| Crystal | Space group | System | lab value | Functional | Remark | Result |
|---|---|---|---|---|---|---|
| Li<sub>13</sub>Ge<sub>5</sub> | No. 164 | in the Li<sub>13</sub>Sn<sub>5</sub> lattice | - | r²SCAN | - | mean nearest-neighbour (NN) spacing 2.717 Å; mean first-shell distance at the Ge site 3.034 Å |
| Ga2O3 | P3121 | - | Ga2O3 (monoclinic, C2/m): band gap 4.9 eV | vdW-DF-C09 | - | computed band gap 1.36 eV |
| ordered Ge<sub>0.125</sub>Si<sub>0.875</sub> | No. 8 | P1 starting geometry | - | GGA-PBEsol | - | V/N 20.4 Å3/atom |
| ordered AlP<sub>0.5</sub>As<sub>0.5</sub> | No. 160 | (0001) biaxial strain, ε<sub>∥</sub> = +1.5%, ε<sub>⊥</sub> = 0 | - | MACE-MPA-0 (machine-learned potential) | - | strain energy per atom 6.488 meV per atom; mean biaxial stress (tension positive) 3.063 GPa |
| HfVO4 | P-4m2 | - | - | SCAN | - | magnetization M 0.17 Bohr magnetons per atom |
| MgSnTa<sub>2</sub>O<sub>8</sub> | No. 38 | +0.5% (010) biaxial strain | - | GGA-PBE | - | electron band mass 1.06 m₀ |
| In<sub>7</sub>P<sub>4</sub>As<sub>3</sub> | No. 160 | - | - | PET-OMat-S (machine-learned potential) | - | lowest zone-center optical phonon frequency (negative if imaginary) 27.25 1/cm |
| Mn2Fe2PdNi3 | Pmmm | -0.75% uniaxial strain along [010] | - | GGA-PBE | - | magnetization M 1.84 Bohr magnetons per atom |
| sphalerite zinc telluride | - | +1.2% (001) biaxial strain | unstrained ZnTe (F-43m): electron mass 0.12 m_e (weighted average over directions) | GGA-PBE | - | electron band mass 0.07 m₀ |
| Pt4Bi7Sb | R3 | -1.6% biaxial strain in the (0001) plane | - | GGA-PBEsol | - | electronic DOS in a window of about ±0.4 eV centered on the Fermi energy 0.338 states/eV per atom; strain energy per atom 4.842 meV per atom; mean biaxial stress (tension positive) -2.149 GPa |
| PbTi2HfO6 | R32 | - | - | GGA-PBE | - | electronic DOS in a window of about ±0.2 eV centered on the Fermi energy 0.449 states/eV per atom; spin polarization around the Fermi energy 50.92 %; largest local magnetic moment (spin contribution) 0.498 μ_B |
| antiperovskite MgCNi<sub>3</sub> | - | - | - | SCAN | - | electronic DOS in a window of about ±0.2 eV centered on the Fermi energy 0.864 states/eV per atom |
| ordered ZrS<sub>0.25</sub>Se<sub>1.75</sub> | - | ultrathin sheet, isotropic in-plane strain of +3% | - | GGA-PBE | - | ionization potential (IP) 5.91 eV |
| HfSnO<sub>4</sub> | No. 88 | - | - | GGA-PBEsol | - | computed band gap 2.79 eV |
| ordered Sn<sub>0.5</sub>Ge<sub>0.5</sub>Se | No. 8 | - | - | MACE-MPA-0 (machine-learned potential) | doubtful | V/N 25.0 Å3/atom |
| GeSi<sub>2</sub>N<sub>4</sub> | No. 6 | under uniaxial strain of +2% in the [010] direction | - | MS2 | - | computed band gap 3.93 eV |
| In<sub>3</sub>Al<sub>3</sub>P<sub>4</sub>As<sub>2</sub> | No. 8 | - | - | PET-OMat-S+D3(BJ) (machine-learned potential) | - | V/N 23.6 Å3/atom |
| ordered Al<sub>1.5</sub>Ga<sub>0.5</sub>O<sub>3</sub> | No. 146 | - | Al1.5Ga0.5O3 (alloy, R-3c): band gap 7.88 eV (film, XPS energy-loss onset) | HSE06@PBE | - | computed minimum direct energy gap 6.761 eV |
| Ti3Co3Ge2Si | P-62m | - | - | GGA-PBEsol | - | magnetization M 0.03 Bohr magnetons per atom |
| In4Ga4SSe7 | Pm | - | - | HSE06@PBE | - | computed minimum direct energy gap 1.210 eV |
| SmCr<sub>2</sub>Mn<sub>5</sub>C<sub>2</sub> | No. 65 | - | - | GGA-PBE | - | V/N 11.3 Å3/atom |
| Sn<sub>2</sub>GeS<sub>6</sub> | - | ultrathin sheet | - | HSE | - | computed minimum direct energy gap 2.370 eV |
| ZrNb<sub>5</sub>CN<sub>5</sub> | No. 156 | under uniaxial strain of +3% in the [11-20] direction | - | r²SCAN | - | electronic DOS in a window of about ±0.4 eV centered on the Fermi energy 0.265 states/eV per atom; strain energy per atom 13.37 meV per atom; uniaxial stress σ (positive in tension) 13.60 GPa |
| Y2AgO4 | I4/mmm | at 8 GPa | - | GGA-PBEsol | - | volume strain ε<sub>V</sub> -4.999 % |
| Si4CGe3 | Amm2 | - | - | rSCAN | - | electronic DOS in a window of about ±0.2 eV centered on the Fermi energy 0.086 states/eV per atom |
| SbNbO<sub>4</sub> | No. 52 | - | - | r²SCAN | without LO-TO splitting | highest optical phonon frequency at Γ 917 1/cm |
| Sc<sub>2</sub>GaN<sub>3</sub> | No. 164 | - | - | HSE | - | computed minimum direct energy gap 3.217 eV |
| HfWN<sub>2</sub> | No. 187 | - | - | SevenNet-0 (machine-learned potential) | - | compression modulus 286 GPa |
| KW<sub>3</sub>O<sub>9</sub> | No. 183 | - | - | PET-OMat-S (machine-learned potential) | - | V/N 14.6 Å3/atom |
| CoAgCuAl | No. 119 | - | - | r2SCAN+rVV10 | doubtful: it includes the strain energy of another functional's geometry | ΔE<sub>f</sub> 0.04 eV/atom |
| La<sub>4</sub>BiSb | No. 65 | - | - | r2SCAN+SOC | doubtful: it includes the strain energy of another functional's geometry | energy relative to the ordered I4mm structure -4.762 meV per atom |
| SrCaHf<sub>2</sub>O<sub>6</sub> | No. 44 | - | - | PBE+U | - | compression modulus 157 GPa |